CdHg2PbSe4 (space group #156), superlattice with a 1 + 1 repeat by DFT-PBEsol → density 6.951 g/cm³, mean distance to the nearest neighbour 2.682 Å, lattice constant a 4.359 Å, lattice constant c 15.05 Å, mean distance from Cd to its 4 nearest neighbours 2.648 Å, mean distance from Pb to its 4 nearest neighbours 2.935 Å
Bi2Te3, nanosheet, bilayer, 0° twist, Te atop Bi by PBE+D3(BJ) → ionization potential 5.01 eV
ClCrP, nanosheet, double layer, interlayer rotation 180°, P at the Cl top site by rev-vdW-DF2 → calculated band gap 0.00 eV
GeS2Se2Sn (space group #156), superlattice with a 1 + 1 repeat by DFT (LDA) → bulk modulus 50 GPa
AuGeNiPd (space group #156) by DFT-PBEsol (remark: doubtful) → density of states within about 0.4 eV of the Fermi level 0.669 states/eV per atom
BrCGa, nanosheet, parallel bilayer, Br-on-Br stacking by PBE+D3(BJ) → calculated band gap 0.00 eV
SnGeS3Se (space group P3m1), 2 + 2 superlattice by PBE+D3(BJ) → calculated band gap 0.00 eV
MoS2, nanosheet, double layer, interlayer rotation 180°, S at the Mo top site by vdW-DF-cx → binding energy of the two layers 0.457 J/m²
orthorhombic SiS2 (space group Ibam) by MACE-MPA-0+D3(BJ) (machine-learned potential) → volume 24.2 Å³ per atom [observed: volume = 24.96 Å³/atom (diffraction)]
Co2PtCu (space group P2/m) by SevenNet-l3i5 (machine-learned potential) → shear modulus (Hill average) 64.88 GPa, Young's modulus (Hill average) 176.9 GPa, highest zone-centre vibration of the computed cell 264.5 cm⁻¹, Poisson's ratio (Hill average) 0.364, longitudinal speed of sound in a polycrystal 4.921 km/s, transverse speed of sound in a polycrystal 2.278 km/s
BrPZn2, nanosheet, parallel bilayer, Br-on-Br stacking by DFT-HSE06 → calculated band gap 0.96 eV
BaMnO6SrW (space group #216), superlattice with a 1 + 1 repeat by DFT-r2SCAN → net moment 0.50 μB per atom